According to HSE06+D3(BJ), trigonal Zn2In2S2Se3 (space group P-3m1, trigonal) has a calculated direct gap E_g,dir of 1.345 eV and a directionally averaged hole effective mass (harmonic mean) of 0.567 m_0. According to HSE06, orthorhombic Ba2BiInS5 (space group Cmc21, orthorhombic) has a calculated direct gap E_g,dir of 2.856 eV. According to HISS, triclinic CH3N3O2Se (space group P-1, triclinic) (with the lattice vectors of CH3N3O2S) has a calculated direct gap E_g,dir of 5.869 eV. At the PBE0 level, PoBiBr (space group P3m1) (+2% uniaxial strain along [11-20]) shows a calculated direct gap E_g,dir of 1.661 eV and a median of the energy distribution of optical transitions of 4.138 eV. According to M08-HX, Na2SiSe3 (space group Cmc21) (-1% biaxial strain in the (001) plane) has a calculated direct gap E_g,dir of 5.423 eV. At the GW (G0W0@r²SCAN) level, monoclinic Li8Se3SO16 (space group P2, monoclinic) shows a calculated direct gap E_g,dir of 7.597 eV and a median of the energy distribution of optical transitions of 14.55 eV. At the r²SCAN+rVV10 level, Hf2SnS3Se3 (space group P3m1) shows a calculated direct gap E_g,dir of 1.525 eV. According to LDA, orthorhombic calcium orthostannate (Ca2SnO4) (space group Pbam, orthorhombic) (biaxially strained by +3% in the (100) plane) has a calculated direct gap E_g,dir of 2.565 eV. In experiments on unstrained Ca2SnO4 (Pbam), the band gap is 5.05 eV. At the SCAN level, hexagonal neon (Ne) (space group P63/mmc, hexagonal) shows a calculated direct gap E_g,dir of 13.25 eV. Measurements on Ne (solid, Fm-3m) find a band gap of 21.3 eV. At the HLE17 level, tetragonal ordered AlP0.4As0.6 (space group I-4m2, tetragonal) (external pressure of 1 GPa) shows a calculated direct gap E_g,dir of 2.614 eV. According to HSE06+D3(BJ), C10H10Cl4N2Pt (space group C2/m) (at 1 GPa) has a calculated direct gap E_g,dir of 2.080 eV. According to HSE06, hexagonal germanium dibromide (GeBr2) (space group P63mc, hexagonal) has a calculated direct gap E_g,dir of 2.942 eV and a directionally averaged hole effective mass (harmonic mean) of 1.599 m_0. At the DD-r²SCANH level, monoclinic BaPbHgO2Cl2 (space group Cm, monoclinic) (with the lattice vectors of BaPbHgO2Br2) shows a calculated direct gap E_g,dir of 5.351 eV. At the HSE06 level, monoclinic Ga2Si2O7 (space group C2/m, monoclinic) (uniaxial [001] strain of -3.6%) shows a calculated direct gap E_g,dir of 5.636 eV. According to HSE06, MgHg4SeTe4 (space group Imm2) has a calculated direct gap E_g,dir of 0.391 eV and a directionally averaged hole effective mass (harmonic mean) of 0.331 m_0. At the HSE06 level, monoclinic bismuth niobate (BiNbO4) (space group C2/c, monoclinic) (biaxially strained by +1.5% in the (010) plane, cell otherwise fixed) shows a calculated direct gap E_g,dir of 3.994 eV, an E(ε) − E(0) of 6.217 meV per atom and a ⟨σ_∥⟩ (tension positive) of 5.249 GPa. Experiment gives unstrained BiNbO4 (P-1) a band gap of 3.36 eV (powder, diffuse reflectance).